a learned potential, Reuss's bound at 300 K, on a structure that the potential relaxed and DFT didn't run on Ba2VSi2O7Br (space group P4bm, #100) finished: Reuss-averaged bulk modulus B_R at room temperature (ML potential) = 92 GPa
a learned potential, Reuss's bound at 300 K, on a structure that the potential relaxed and DFT didn't run on Cs4Sb2S5 (space group C2, #5) finished: Reuss-averaged bulk modulus B_R at room temperature (ML potential) = 13.7 GPa
a learned potential, Reuss's bound at 300 K, on a structure that the potential relaxed and DFT didn't run on CsTi2OTe2 (space group P4/mmm) finished: Reuss-averaged bulk modulus B_R at room temperature (ML potential) = 43.5 GPa
a learned potential, Reuss's bound at 300 K, on a structure that the potential relaxed and DFT didn't run on Cs3NaPb8O18 (space group R-3m) finished: Reuss-averaged bulk modulus B_R at room temperature (ML potential) = 32.9 GPa
PET-OMat, Reuss's bound at 300 K (on a structure that the potential relaxed and DFT didn't) run on iron orthoniobate (space group C2/m, #12) finished: Reuss-averaged bulk modulus B_R at room temperature (ML potential) = 149 GPa
a learned potential, Reuss's bound at 300 K, on a structure that the potential relaxed and DFT didn't run on V8O (space group P42/mnm, #136) finished: Reuss-averaged bulk modulus B_R at room temperature (ML potential) = 181.5 GPa
PET-OMat, Reuss's bound at 300 K (on a structure that the potential relaxed and DFT didn't) run on MnBO3 (space group C2/c) finished: Reuss-averaged bulk modulus B_R at room temperature (ML potential) = 121 GPa
a learned potential, Reuss's bound at 300 K, on a structure that the potential relaxed and DFT didn't run on Cr2WO6 (space group P-31m, #162) finished: Reuss-averaged bulk modulus B_R at room temperature (ML potential) = 257 GPa
a learned potential, Reuss's bound at 300 K, on a structure that the potential relaxed and DFT didn't run on ZrTa6B4C5 (space group R-3m, #166) finished: Reuss-averaged bulk modulus B_R at room temperature (ML potential) = 306.3 GPa
PET-OMAD, Reuss's bound at 300 K (on a structure that the potential relaxed and DFT didn't) run on ReSbO6 (space group Ima2) finished: Reuss-averaged bulk modulus B_R at room temperature (ML potential) = 84 GPa
a learned potential, Reuss's bound at 300 K, on a structure that the potential relaxed and DFT didn't run on Cs2Rb2OBr2 (space group I4/mmm, #139) finished: Reuss-averaged bulk modulus B_R at room temperature (ML potential) = 13.3 GPa
PET-OMat, Reuss's bound at 300 K, on a structure that the potential relaxed and DFT didn't run on Lu2HfO5 (space group Cmcm) finished: Reuss-averaged bulk modulus B_R at room temperature (ML potential) = 149.6 GPa
PET-OMAD, Reuss's bound at 300 K (on a structure that the potential relaxed and DFT didn't) run on TaSbO4F2 (space group Ima2, #46) finished: Reuss-averaged bulk modulus B_R at room temperature (ML potential) = 77 GPa
a learned potential, Reuss's bound at 300 K, on a structure that the potential relaxed and DFT didn't run on CaCo2O4 (space group Pmmn, #59) finished: Reuss-averaged bulk modulus B_R at room temperature (ML potential) = 158 GPa
PET-OMat, Reuss's bound at 300 K, on a structure that the potential relaxed and DFT didn't run on ScFeGe (space group P-62m, #189) finished: Reuss-averaged bulk modulus B_R at room temperature (ML potential) = 102.8 GPa
a learned potential, Reuss's bound at 300 K, on a structure that the potential relaxed and DFT didn't run on Cs4FeS2I2 (space group Immm, #71) finished: Reuss-averaged bulk modulus B_R at room temperature (ML potential) = 10.1 GPa
a learned potential, Reuss's bound at 300 K, on a structure that the potential relaxed and DFT didn't run on Li3DyS3 (space group Pm, #6) finished: Reuss-averaged bulk modulus B_R at room temperature (ML potential) = 34.9 GPa
PET-OMat, Reuss's bound at 300 K (on a structure that the potential relaxed and DFT didn't) run on La5Sb3As (space group P63/mcm) finished: Reuss-averaged bulk modulus B_R at room temperature (ML potential) = 46 GPa
PET-OMAD, Reuss's bound at 300 K (on a structure that the potential relaxed and DFT didn't) run on indium vanadate (space group Cmcm, #63) finished: Reuss-averaged bulk modulus B_R at room temperature (ML potential) = 75 GPa; vs measured: bulk modulus 69 GPa (CrVO4-type)
a learned potential, Reuss's bound at 300 K, on a structure that the potential relaxed and DFT didn't run on Ce2Ir2O7 (space group Fd-3m) finished: Reuss-averaged bulk modulus B_R at room temperature (ML potential) = 193.6 GPa
PET-OMat, Reuss's bound at 300 K (on a structure that the potential relaxed and DFT didn't) run on delafossite NdCuO2 finished: Reuss-averaged bulk modulus B_R at room temperature (ML potential) = 103 GPa
a learned potential, Reuss's bound at 300 K, on a structure that the potential relaxed and DFT didn't run on t-lanthanum vanadate finished: Reuss-averaged bulk modulus B_R at room temperature (ML potential) = 115.8 GPa; vs measured: LaVO4 (I41/amd): bulk modulus 93 GPa (nanostructure, high-pressure XRD)
PET-MAD, Reuss's bound at 300 K (on a structure that the potential relaxed and DFT didn't) run on LaCuO2 (space group R-3m) finished: Reuss-averaged bulk modulus B_R at room temperature (ML potential) = 101 GPa; vs measured: LaCuO2 (delafossite, rhombohedral, R-3m): bulk modulus 154 GPa (powder, high-pressure XRD)
PET-OMAD, Reuss's bound at 300 K (on a structure that the potential relaxed and DFT didn't) run on ScZrN2 (space group P4/mmm, #123) finished: Reuss-averaged bulk modulus B_R at room temperature (ML potential) = 227 GPa